## Hf3NSn (space group Cmcm)
r²SCAN results
volume: 17.6 Å³/atom

## GeMgSc (space group P-62m)
r²SCAN results
volume: 19.6 Å³/atom

## BaGeZn (space group I4_1md)
r²SCAN results
volume: 27.3 Å³/atom
experiment: BaGeZn (P63/mmc): volume 27.68 Å³/atom (diffraction)

## FeWCl5 (space group C2/m)
r2SCAN+U+rVV10 results
volume: 23.6 Å³/atom
experiment: FeWCl5 (C2/c): volume 22.21 Å³/atom (298 K, diffraction)

## Mo2SnTi (space group Ama2), spin-unpolarized
r²SCAN results
volume: 16.7 Å³/atom

## AgAs2La (space group P4/nmm)
r²SCAN results
volume: 22.7 Å³/atom

## niobium ditelluride (space group P-3m1)
r2SCAN+D4 results
volume: 27.7 Å³/atom
experiment: NbTe2 (C2/m): volume 26.20 Å³/atom (diffraction)

## KNaSi8 (space group P2_1/c)
r2SCAN+rVV10 results
volume: 24.0 Å³/atom

## Fe4Nd3O12 (space group Pm)
r2SCAN+U results
volume: 11.8 Å³/atom

## D019 Mg3Y
GGA-PBE results
volume: 25.1 Å³/atom

## LaFe3CoB4 (space group Pc)
r²SCAN results
volume: 10.9 Å³/atom

## octaiodotrisilane (space group C2)
rev-vdW-DF2 results
volume: 39.0 Å³/atom

## BaCoO6Te2 (space group P2_1)
r2SCAN+U results
volume: 16.6 Å³/atom

## Cl4Cs2MoO2 (space group Imm2)
GGA-PBE results
volume: 31.0 Å³/atom

## CsCl-type RuTi
GGA-PBE results
volume: 14.6 Å³/atom
experiment: volume 14.42 Å³/atom (diffraction)

## Cl4MnPb (space group I4_1/a)
r2SCAN+U results
volume: 26.5 Å³/atom

## MgMnO3 ilmenite
r2SCAN+U results
volume: 9.7 Å³/atom

## CoO2Rb (space group C2)
r2SCAN+U results
volume: 16.4 Å³/atom

## AcI6Pr (space group P-6)
r²SCAN results
volume: 41.7 Å³/atom

## As3Li5Mg4Si (space group P-42m)
r²SCAN results
volume: 18.6 Å³/atom

## B2Fe2Si (space group I4/mmm)
r²SCAN results
volume: 8.6 Å³/atom

## ScCrTcRu (space group F-43m)
r²SCAN results
volume: 14.5 Å³/atom

## F6LiRb2Sc (space group Fm-3m)
r2SCAN0 results
volume: 14.2 Å³/atom

## Ni3PtS4 (space group P4_2/m)
GGA-PBE results
volume: 15.4 Å³/atom

## Rb2NaYBr6 (space group Fm-3m)
r2SCAN+rVV10 results
volume: 34.5 Å³/atom

## K3MgH5 (space group I4/mcm)
r2SCAN+rVV10 results
volume: 18.1 Å³/atom

## RbF3 (space group R-3m)
PBE0 results
volume: 24.9 Å³/atom

## CrF2 (space group Pbam)
r2SCAN+U results
volume: 13.6 Å³/atom
experiment: CrF2 (P21/c): volume 12.96 Å³/atom (diffraction)

## chalcopyrite AlAs2In
r2SCAN+rVV10 results
volume: 25.2 Å³/atom

## Y2RuSi2 (space group C2/m)
r²SCAN results
volume: 19.8 Å³/atom

## AlBiO3 (space group Cm)
vdW-DF3-opt2 results
volume: 11.9 Å³/atom

## gallium orthophosphate (space group C222_1)
r²SCAN results
volume: 14.0 Å³/atom
experiment: volume 13.89 Å³/atom (diffraction)